Simulation summary

DFT-LDA run on HfSeI2 in R3m (remark: doubtful: it relaxed to a cell whose proportions differ from the given one's by over 8%) finished: volume = 31 Å³/atom
r²SCAN run on zinc-blende indium antimonide in F-43m, No. 216, +0.8% biaxial strain in the (110) plane finished: volume = 36 Å³/atom; vs measured: unstrained InSb (F-43m): volume 33.98 Å³/atom (diffraction)
MACE-MPA-0 (machine-learned potential) run on Co21Ga2B6 in Fm-3m finished: volume = 10 Å³/atom
GGA-PBEsol run on HoNi3B2 in P6/mmm, No. 191 (remark: not the ground state) finished: volume = 11 Å³/atom
SOGGA run on CsMoSO6 in P312 (remark: doubtful) finished: volume = 15 Å³/atom
SCAN+rVV10 run on AgAuSnO2 in C2/c, No. 15 finished: volume = 16 Å³/atom
GGA-PBEsol run on La2AsBi in P4/mmm, No. 123 finished: volume = 32 Å³/atom
PET-OMat-S (machine-learned potential) run on Mg6BiSbN in F-43m, No. 216, +2% biaxial strain in the (001) plane finished: volume = 21 Å³/atom
DFT-LDA run on ZrCuGe2 in P4/nmm, No. 129 finished: volume = 16 Å³/atom
PET-OMat-S (machine-learned potential) run on TiPdGe in P-62m, No. 189, -1% uniaxial strain along [1-100] finished: volume = 16 Å³/atom; vs measured: unstrained TiPdGe (P-62m): volume 15.52 Å³/atom (293 K, diffraction)
MACE-MPA-0 (machine-learned potential) run on Ti3MoCo4 in R-3m finished: volume = 13 Å³/atom
r2SCAN-L run on BaFePtO6 in P-31c, No. 163, spins ferromagnetic finished: volume = 14 Å³/atom
EAM (force field) run on Ti3MoAl2 in P-3m1, No. 164, -1.5% uniaxial strain along [0001] finished: volume = 18 Å³/atom
r²SCAN run on Li3PtPd8 in R-3m finished: volume = 17 Å³/atom
r²SCAN run on Ca3ScNSb2 in Immm, -0.5% uniaxial strain along [010] finished: volume = 24 Å³/atom
r²SCAN run on CdZn3Se2Te2 in Pmm2, No. 25 finished: volume = 27 Å³/atom
MACE-MPA-0 (machine-learned potential) run on Sr4Zr3O10 in I4/mmm, No. 139 finished: volume = 15 Å³/atom
r²SCAN run on NaInGeS4 in I-4, No. 82 finished: volume = 27 Å³/atom
r²SCAN run on Sr2CoZnO2Te2 in P3m1, No. 156 finished: volume = 23 Å³/atom
r²SCAN run on Ta3Ti2W3 in Immm, No. 71, +1.6% uniaxial strain along [001] finished: volume = 17 Å³/atom
PET-OMat-S (machine-learned potential) run on LaPdCuGa in R3m, No. 160 finished: volume = 21 Å³/atom
MACE-MPA-0 (machine-learned potential) run on Ir3Al in I4/mcm, No. 140 finished: volume = 14 Å³/atom
PET-OMat-S (machine-learned potential) run on Cs2Lu2Bi2S in I4/mmm, No. 139, +2.4% uniaxial strain along [100] finished: volume = 39 Å³/atom
PET-OMAD-S (machine-learned potential) run on Hg2Cd6S7Se in P3m1, No. 156 finished: volume = 25 Å³/atom
HSE run on Zn7BeSe7Te in P3m1, No. 156 finished: volume = 23 Å³/atom
r²SCAN run on palladium disulfide in Pnnm, No. 58 finished: volume = 18 Å³/atom; vs measured: PdS2 (Pbca): volume 18.99 Å³/atom (diffraction)
r²SCAN run on CuIn2Bi in R3m, No. 160, +2.4% biaxial strain in the (0001) plane finished: volume = 25 Å³/atom
HSE run on WCo8 in I4/mmm, No. 139 finished: volume = 12 Å³/atom
GGA-PBEsol run on La6P3As2Bi in C2/m, No. 12 finished: volume = 29 Å³/atom
SevenNet-l3i5 (machine-learned potential) run on CoCu5Al4 in P3m1, No. 156 finished: volume = 13 Å³/atom
GGA-PBEsol run on BaVNiP2 in I-4m2, No. 119, -1% biaxial strain in the (001) plane finished: volume = 18 Å³/atom
GGA-PBEsol run on TiGeO4 in I41/amd, No. 141 finished: volume = 10 Å³/atom